Simulation summary

HfGeSi$_2$O$_8$ (Pmmm) by DFT (r2SCAN) -> lattice constant a 2.856 Å, lattice constant b 6.299 Å, lattice constant c 6.308 Å, density 6.369 g/cm³, mean distance to the nearest neighbour 1.841 Å, shortest distance from O to its first shell of neighbours 1.800 Å
Sn$_3$Ge$_8$Si$_3$ (Cm) by DFT-PBE -> lattice constant a 13.78 Å, lattice constant b 4.148 Å, lattice constant c 12.54 Å, density 4.758 g/cm³, mean distance to the nearest neighbour 2.496 Å, β of the conventional cell 95.99 °
SnNiCuAu (Pmn2$_1$) by DFT-PBE -> lattice constant a 4.438 Å, lattice constant b 4.749 Å, lattice constant c 5.905 Å, density 11.69 g/cm³, mean distance to the nearest neighbour 2.698 Å, shortest distance from Au to its first shell of neighbours 2.711 Å
Ru$_2$WTi (P4/mmm), (001) biaxial strain, ε = -3% by DFT (r2SCAN) -> lattice constant a 2.888 Å, lattice constant c 6.827 Å, density 12.65 g/cm³, mean distance to the nearest neighbour 2.627 Å, shortest distance from Ru to its first shell of neighbours 2.591 Å, longest distance from Ru to its first shell of neighbours 3.188 Å
In$_2$O (Pn$\bar{3}$m), under 2 GPa pressure by DFT (LDA) -> lattice constant a 4.915 Å, density 6.873 g/cm³, mean distance to the nearest neighbour 2.128 Å; vs measured: In2O (phase not stated) at ambient pressure: density = 6.99 g/cm³
cubic MnCaO$_3$, under 2.5 GPa pressure by DFT (r2SCAN) -> lattice constant a 3.713 Å, density 4.641 g/cm³, mean distance to the nearest neighbour 2.010 Å, shortest distance from Mn to its first shell of neighbours 1.856 Å, longest distance from Mn to its first shell of neighbours 1.856 Å, change in volume -1.189 %
Pd2Ge (P63/mmc), at 4.5 GPa by DFT (r2SCAN) -> lattice constant a 4.259 Å, lattice constant c 5.570 Å, density 10.84 g/cm³, mean distance to the nearest neighbour 2.567 Å, mean distance from the Pd site to its first shell of neighbours 2.775 Å; vs measured: Pd2Ge (Fe2P type, P-62m) at ambient pressure: density = 10.69 g/cm³ (X-ray density)
Ti7NiSi8 (Pm), -2.4% biaxial strain in the (001) plane by DFT (r2SCAN) -> lattice constant a 6.221 Å, lattice constant b 3.547 Å, lattice constant c 10.18 Å, density 4.575 g/cm³, mean distance to the nearest neighbour 2.428 Å, shortest distance from Ti to its first shell of neighbours 2.487 Å
Cr3PtN (Pm-3m), spins alternating (111) planes by DFT-PBE -> lattice constant a 3.860 Å, density 10.54 g/cm³, mean distance to the nearest neighbour 2.090 Å; vs measured: Cr3PtN (Pm-3m): a = 3.879 Å (experimental column of Table 9.1)
KI (P6$_3$/mmc), under 1 GPa pressure by DFT-PBE -> lattice constant a 4.818 Å, lattice constant c 8.491 Å, density 3.230 g/cm³, mean distance to the nearest neighbour 3.499 Å; vs measured: KI (B1, Fm-3m) at ambient pressure: density = 3.126 g/cm³
TaCuS$_3$ (Amm2) by DFT-PBEsol -> lattice constant a 3.813 Å, lattice constant b 7.611 Å, lattice constant c 5.959 Å, density 6.542 g/cm³, mean distance to the nearest neighbour 2.334 Å
GeAs$_2$CSe$_5$ (P3m1) by rev-vdW-DF2 -> lattice constant a 3.745 Å, lattice constant c 15.26 Å, density 5.638 g/cm³, mean distance to the nearest neighbour 2.604 Å